First-principles data

ZnPtSr (No. 46), biaxial ε∥ = -0.8%, (001) plane by PBE → a-axis lattice constant 4.666 Å, cell length b 7.821 Å, c 7.398 Å, theoretical density 8.563 g cm⁻³, nearest-neighbor distance averaged over all atoms 2.750 Å, minimum distance from Zn to its nearest neighbors 2.560 Å
GeSiC₂ (No. 187), at 4 GPa by PBE+D3(BJ) → a-axis lattice constant 3.157 Å, c 6.343 Å, theoretical density 3.783 g cm⁻³, nearest-neighbor distance averaged over all atoms 1.823 Å, minimum distance from C to its nearest neighbors 1.823 Å, largest C–ligand distance in the first coordination shell 1.823 Å
SnPb2SiGe4 (Amm2), -0.75% biaxial strain in the (010) plane by r2SCAN → a-axis lattice constant 4.254 Å, cell length b 8.607 Å, c 12.18 Å, theoretical density 6.344 g cm⁻³, nearest-neighbor distance averaged over all atoms 2.551 Å, minimum distance from Sn to its nearest neighbors 2.602 Å
Ni₃Ru₅ (No. 25), biaxial ε∥ = -1.2%, (001) plane by PBEsol → a-axis lattice constant 2.619 Å, cell length b 4.077 Å, c 9.148 Å, theoretical density 11.59 g cm⁻³, nearest-neighbor distance averaged over all atoms 2.535 Å, minimum distance from Ni to its nearest neighbors 2.522 Å
Be3TlNiF9 (P-6c2) by PBE+U → a-axis lattice constant 6.752 Å, c 9.741 Å
NbTi2TaSi4 (Pmmm), at 16 GPa by PBEsol → a-axis lattice constant 3.465 Å, cell length b 4.267 Å, c 7.394 Å, theoretical density 7.321 g cm⁻³, nearest-neighbor distance averaged over all atoms 2.512 Å, average nearest-neighbor distance at the 12-coordinate Nb site 2.729 Å
wurtzite cadmium telluride (No. 186), at 1 GPa by PBE → a-axis lattice constant 4.630 Å, c 7.598 Å, theoretical density 5.651 g cm⁻³, nearest-neighbor distance averaged over all atoms 2.839 Å, minimum distance from Cd to its nearest neighbors 2.839 Å, largest Cd–ligand distance in the first coordination shell 2.843 Å; vs experiment: CdTe (hexagonal, P63mc) at ambient pressure: a = 4.57, c = 7.47 Å; CdTe (wurtzite, P63mc) at ambient pressure: density = 5.9 g/cm³ (300 K)
Pt₂Ti₂SiGe (No. 115), biaxial ε∥ = -1.6%, (001) plane by PBE → a-axis lattice constant 4.133 Å, c 12.14 Å, theoretical density 9.400 g cm⁻³, nearest-neighbor distance averaged over all atoms 2.553 Å, minimum distance from Pt to its nearest neighbors 2.531 Å, largest Pt–ligand distance in the first coordination shell 2.596 Å
Ag₂TaW (No. 44) by PBEsol → a-axis lattice constant 3.039 Å, cell length b 4.869 Å, c 9.167 Å, theoretical density 14.21 g cm⁻³, nearest-neighbor distance averaged over all atoms 2.671 Å, minimum distance from Ag to its nearest neighbors 2.754 Å
Pt₃Co₂Si₁₀ (No. 139), biaxial ε∥ = +1.2%, (001) plane by r2SCAN → a-axis lattice constant 3.906 Å, c 28.64 Å, theoretical density 7.478 g cm⁻³, nearest-neighbor distance averaged over all atoms 2.381 Å, minimum distance from Si to its nearest neighbors 2.326 Å, largest Si–ligand distance in the first coordination shell 2.762 Å
Co₈TbAs₂P₃ (No. 59) by PBE → a-axis lattice constant 3.579 Å, cell length b 10.53 Å, c 9.461 Å
Pd₄GeSi (No. 187), at 2.5 GPa by PBEsol → a-axis lattice constant 4.200 Å, c 5.515 Å, theoretical density 10.38 g cm⁻³, nearest-neighbor distance averaged over all atoms 2.524 Å
BaFI (No. 216), at 4 GPa by LDA → a-axis lattice constant 7.164 Å, theoretical density 5.117 g cm⁻³, nearest-neighbor distance averaged over all atoms 3.102 Å, average nearest-neighbor distance at the 4-coordinate I site 3.102 Å; vs experiment: BaFI (P4/nmm): density = 5.45 g/cm³ (Eu-doped)
In₂Sc₃N₅ (No. 166), uniaxial strain ε = +2% along [0001] by PBEsol → a-axis lattice constant 3.210 Å, c 39.96 Å, theoretical density 6.072 g cm⁻³, nearest-neighbor distance averaged over all atoms 2.271 Å, minimum distance from In to its nearest neighbors 2.316 Å, largest In–ligand distance in the first coordination shell 2.320 Å
2H-germanium, biaxial ε∥ = -1.2%, (0001) plane by PBEsol → a-axis lattice constant 3.958 Å, c 6.636 Å, theoretical density 5.359 g cm⁻³, nearest-neighbor distance averaged over all atoms 2.438 Å, minimum distance from Ge to its nearest neighbors 2.438 Å, largest Ge–ligand distance in the first coordination shell 2.468 Å; vs experiment: Ge (P63/mmc): a = 3.986, c = 6.577 Å (nanostructure, synchrotron X-ray diffraction); unstrained Ge (α, Fd-3m): density = 5.32 g/cm³
InGa3O6 (R3), +1.5% uniaxial strain along [0001] by PBEsol → a-axis lattice constant 5.113 Å, c 13.88 Å, theoretical density 6.656 g cm⁻³, nearest-neighbor distance averaged over all atoms 1.958 Å, minimum distance from In to its nearest neighbors 2.086 Å, largest In–ligand distance in the first coordination shell 2.262 Å
Sn₇FeV₄Ho (No. 44) by PBE → a-axis lattice constant 5.560 Å, cell length b 9.741 Å, c 9.435 Å
Si₅GeSb₈ (No. 6), uniaxial strain ε = +1% along [100] by PBEsol → a-axis lattice constant 10.89 Å, cell length b 4.333 Å, c 10.81 Å, theoretical density 4.447 g cm⁻³, nearest-neighbor distance averaged over all atoms 2.626 Å, minimum distance from Sb to its nearest neighbors 2.599 Å
barium zinc oxysulfide (No. 63) by PBEsol → a-axis lattice constant 3.919 Å, cell length b 12.78 Å, c 6.063 Å, theoretical density 5.486 g cm⁻³, nearest-neighbor distance averaged over all atoms 2.273 Å, minimum distance from S to its nearest neighbors 2.306 Å; vs experiment: a = 3.962, b = 12.854, c = 6.117 Å (240 K, diffraction, on the paper's own axes)
MoNaS₃ (No. 221), at 6 GPa by LDA → a-axis lattice constant 4.575 Å, theoretical density 3.731 g cm⁻³, nearest-neighbor distance averaged over all atoms 2.477 Å, minimum distance from S to its nearest neighbors 2.287 Å, largest S–ligand distance in the first coordination shell 2.287 Å, relative volume variation -5.342 %
GeSb₂Se₂Te₂ (No. 44), at 0.5 GPa by r2SCAN → a-axis lattice constant 5.780 Å, cell length b 6.008 Å, c 11.98 Å, theoretical density 5.823 g cm⁻³, nearest-neighbor distance averaged over all atoms 2.688 Å, minimum distance from Se to its nearest neighbors 2.418 Å
MoWTaP₃ (No. 156), uniaxial strain ε = +4.5% along [0001] by LDA → a-axis lattice constant 3.164 Å, c 10.06 Å, theoretical density 10.54 g cm⁻³, nearest-neighbor distance averaged over all atoms 2.468 Å, minimum distance from W to its nearest neighbors 2.454 Å, largest W–ligand distance in the first coordination shell 2.463 Å
W2SiGe3 (Amm2) by PBE → a-axis lattice constant 4.688 Å, cell length b 4.689 Å, c 8.183 Å, theoretical density 11.33 g cm⁻³, nearest-neighbor distance averaged over all atoms 2.673 Å
Al₂AsSb (No. 216) by PBEsol → a-axis lattice constant 11.86 Å, theoretical density 3.995 g cm⁻³, nearest-neighbor distance averaged over all atoms 2.529 Å, minimum distance from Al to its nearest neighbors 2.496 Å, largest Al–ligand distance in the first coordination shell 2.638 Å
Sn₂AuPd (No. 164) by PBEsol → a-axis lattice constant 4.160 Å, c 5.590 Å, theoretical density 10.72 g cm⁻³, nearest-neighbor distance averaged over all atoms 2.752 Å, minimum distance from Pd to its nearest neighbors 2.738 Å, largest Pd–ligand distance in the first coordination shell 2.795 Å
MoWS₃Se (No. 8), biaxial ε∥ = -1.5%, (100) plane by PBE+D3(BJ) → a-axis lattice constant 24.61 Å, cell length b 3.138 Å, c 5.437 Å, theoretical density 7.214 g cm⁻³, nearest-neighbor distance averaged over all atoms 2.414 Å, minimum distance from W to its nearest neighbors 2.386 Å
Ge₄S₂SeTe (No. 6), uniaxial strain ε = +2% along [100] by rev-vdW-DF2 → a-axis lattice constant 4.541 Å, cell length b 3.839 Å, c 10.95 Å, theoretical density 4.880 g cm⁻³, nearest-neighbor distance averaged over all atoms 2.503 Å, minimum distance from Se to its nearest neighbors 2.595 Å
Hf₃Sc (No. 194), uniaxial strain ε = -0.8% along [0001] by PBE → a-axis lattice constant 6.450 Å, c 5.006 Å, theoretical density 10.69 g cm⁻³, nearest-neighbor distance averaged over all atoms 3.119 Å, minimum distance from Sc to its nearest neighbors 3.121 Å, largest Sc–ligand distance in the first coordination shell 3.225 Å
zirconium silicate (No. 164) by PBEsol → a-axis lattice constant 5.515 Å, c 10.24 Å, theoretical density 2.257 g cm⁻³, nearest-neighbor distance averaged over all atoms 1.746 Å; vs experiment: ZrSiO4 (phase not stated): density = 4.69 g/cm³
TaAg₂SbO₆ (No. 148) by PBE → a-axis lattice constant 5.557 Å, c 13.84 Å, theoretical density 8.271 g cm⁻³, nearest-neighbor distance averaged over all atoms 2.089 Å, minimum distance from Sb to its nearest neighbors 2.011 Å, largest Sb–ligand distance in the first coordination shell 2.011 Å
Al₄Ti₈CN₃ (No. 164) by r2SCAN → a-axis lattice constant 3.001 Å, c 27.26 Å, theoretical density 4.256 g cm⁻³, nearest-neighbor distance averaged over all atoms 2.271 Å, minimum distance from C to its nearest neighbors 2.089 Å, largest C–ligand distance in the first coordination shell 2.089 Å
AlGa₄P₂As₃ (No. 160), biaxial ε∥ = -0.5%, (0001) plane by LDA → a-axis lattice constant 3.895 Å, c 48.01 Å, theoretical density 4.680 g cm⁻³, nearest-neighbor distance averaged over all atoms 2.378 Å, minimum distance from Ga to its nearest neighbors 2.344 Å, largest Ga–ligand distance in the first coordination shell 2.428 Å